Calculations on P substituting for S in ordered MgS0.25Te0.75 (Pmm2) (substitution level 1/4) with DFT-r2SCAN yield a lattice constant a of 4.463 Å, a lattice constant b of 9.004 Å, a lattice constant c of 6.123 Å, a mean distance from the doped site to its 4 nearest neighbours of 2.587 Å and a change in volume per atom of 0.487 %.
Calculations on half-Heusler TiPtGe with DFT-r2SCAN yield a lattice constant a of 5.947 Å. As measured, it has a = 5.935 Å (powder, diffraction).
With DFT-HSE06, we obtain for S substituting for F (3-fold site) in Na2ThF6 (P321) (substitution level 1/18) a lattice constant a of 6.086 Å, a lattice constant c of 3.887 Å, a mean distance from the doped site to its 3 nearest neighbours of 2.755 Å and a change in volume per atom of 4.272 %.
With DFT-r2SCAN, we obtain for Hg substituting for Al in 211 MAX phase Nb2AlC (substitution level 1/8) a lattice constant a of 3.112 Å, a lattice constant c of 14.03 Å, a mean distance from the doped site to its 12 nearest neighbours of 3.019 Å and a change in volume per atom of 1.142 %.
Calculations on Mg2Sc2Pd (I4/mmm) with DFT-r2SCAN yield a lattice constant a of 3.301 Å and a lattice constant c of 19.41 Å.
Calculations on W substituting for Hf in Hf2Si (I4/mcm) (1 in 16) with DFT-r2SCAN yield a lattice constant a of 6.496 Å, a lattice constant c of 5.168 Å, a mean distance from the doped site to its 15 nearest neighbours of 3.119 Å and a change in volume per atom of -1.917 %.
Calculations on Zn substituting for Ag (site 2 of 2) in Ag3AsS4 (silver thioarsenate) (Pmn21) (substitution level 1/12) with DFT-r2SCAN yield a lattice constant a of 7.858 Å, a lattice constant b of 6.820 Å, a lattice constant c of 6.640 Å, a mean distance from the doped site to its 4 nearest neighbours of 2.356 Å and a change in volume per atom of -1.644 %.
Calculations on silicon-III with DFT-r2SCAN yield a lattice constant a of 6.647 Å. When it is measured, a = 6.636 Å (bc8).